Hf1 O2 (space group P3$_2$21); SevenNet-l3i5+D3(BJ) (machine-learned potential) (remark: doubtful); volume: 25 Å³ per atom [experimental value: Hf1 O2 (P21/c): volume = 11.53 Å³/atom (diffraction)]
ordered GaP$_{0.5}$As$_{0.5}$ (space group P3m1); SevenNet-0 (machine-learned potential); volume: 22 Å³ per atom
cuprite (Cu$_2$O), +1.6% biaxial strain in the (110) plane; rigid-ion Morse (force field); volume: 13 Å³ per atom [experimental value: unstrained Cu2O (Pn-3m): volume = 12.96 Å³/atom (diffraction)]
ordered Hf$_{0.6}$Zr$_{0.4}$N (space group R$\bar{3}$m), -1% uniaxial strain along [1-100]; DFT-PBEsol; volume: 11 Å³ per atom
Mo1 Ru1 (space group P4/mmm); DFT (LDA); volume: 14 Å³ per atom
C15 YAl$_2$; DFT-PBEsol; volume: 20 Å³ per atom
GaAl3O6 (space group R3), -1% uniaxial strain along [0001]; MACE-MPA-0 (machine-learned potential); volume: 9 Å³ per atom
HfZrW2Mo2 (space group Imm2), +2.25% biaxial strain in the (001) plane; PET-MAD-S 1.6 (machine-learned potential); volume: 19 Å³ per atom
CaF2-type NiSi$_2$; PET-MAD-S 1.6 (machine-learned potential); volume: 13 Å³ per atom [experimental value: volume = 13.17 Å³/atom (diffraction)]
tetragonal PbTiO$_3$, +0.8% biaxial strain in the (001) plane; PET-MAD-S 1.6 (machine-learned potential); volume: 13 Å³ per atom [experimental value: unstrained PbTiO3 (P4mm): volume = 12.67 Å³/atom (158 K, diffraction)]
BaPbZr2O6 (space group Pmm2), -0.8% uniaxial strain along [001]; MACE-MPA-0 (machine-learned potential); volume: 15 Å³ per atom
Ga5 Sb1 Se2 Te7 (space group P3m1); r2SCAN+D3(BJ); volume: 27 Å³ per atom
Cd2 Hf1 (space group P6$_3$/mmc), -1% biaxial strain in the (0001) plane; DFT-PBE; volume: 21 Å³ per atom
Nb2 O10 Ta1 V1 (space group Pm); DFT-PBE; volume: 14 Å³ per atom
ordered InSb$_{0.75}$As$_{0.25}$ (space group P$\bar{4}$3m); DFT (LDA); volume: 32 Å³ per atom
cubic perovskite LaAlO$_3$; DFT (r2SCAN); volume: 11 Å³ per atom [experimental value: volume = 11.11 Å³/atom (diffraction)]
KNaBr3 (space group R-3c); DFT-PBE; volume: 33 Å³ per atom
Ge6SeTe5 (space group Cm), +2% biaxial strain in the (001) plane; DFT (LDA); volume: 26 Å³ per atom
ordered In$_{0.8}$Al$_{0.2}$P (space group R3m), +2.4% biaxial strain in the (10-10) plane; PET-OMat-S (machine-learned potential); volume: 26 Å³ per atom
C1 Ca4 Cl4 (space group I4/mmm); DFT-PBEsol; volume: 21 Å³ per atom
Au1 Ni3 Sn4 (space group P2/m); DFT-PBEsol; volume: 18 Å³ per atom
ordered Sn$_{0.5}$Si$_{1.5}$GeC (space group Pm), at 20 GPa; GFN1-xTB (tight binding) (remark: doubtful: it relaxed to a cell whose proportions differ from the given one's by over 8%); volume: 14 Å³ per atom
MgSnF4 (space group Pmn21); DFT (LDA); volume: 12 Å³ per atom
C1 Si9 (space group Imm2); DFT-PBEsol; volume: 18 Å³ per atom
Ag5 Ni1 Sn2 (space group Pm), +2.4% biaxial strain in the (100) plane; DFT-PBEsol; volume: 18 Å³ per atom
ordered CdS$_{0.75}$Se$_{0.25}$ (space group Amm2), +1.5% uniaxial strain along [010]; AM05; volume: 26 Å³ per atom
Ga1 Se1 (space group F$\bar{4}$3m); PBE+D3(BJ); volume: 28 Å³ per atom [experimental value: Ga1 Se1 (P63/mmc): volume = 24.24 Å³/atom (diffraction)]
ScTaO4 (space group Cmc21); MACE-MPA-0+D3(BJ) (machine-learned potential); volume: 13 Å³ per atom
ordered AlSe$_{0.75}$S$_{0.25}$ (space group P3m1), +1.6% biaxial strain in the (0001) plane; MACE-MPA-0+D3(BJ) (machine-learned potential); volume: 24 Å³ per atom
hexagonal close-packed Ni; DFT-PBE; volume: 11 Å³ per atom [experimental value: Ni (Fm-3m): volume = 10.94 Å³/atom (293 K, diffraction)]
Al1 N3 Sc2 (space group Immm), +0.5% biaxial strain in the (001) plane; MS2; volume: 11 Å³ per atom
Au3 Cd1 (space group Fm$\bar{3}$m); DFT (r2SCAN); volume: 18 Å³ per atom [experimental value: Au3 Cd1 (P4/mmm): volume = 17.46 Å³/atom (diffraction)]